Within PBE0, Se₅SnSr₂ [P2₁2₁2] is found to have a V/N of 27.7 A^3/atom. When Se5SnSr2 (P21212) is measured, the volume is 26.99 Å³/atom (293 K, diffraction).

CRe₂ [P6₃/mmc] was studied in r²SCANh, where its elastic stiffness constant C33 equals 1044 GPa, its elastic stiffness constant C44 equals 281 GPa and its elastic stiffness constant C66 equals 280 GPa.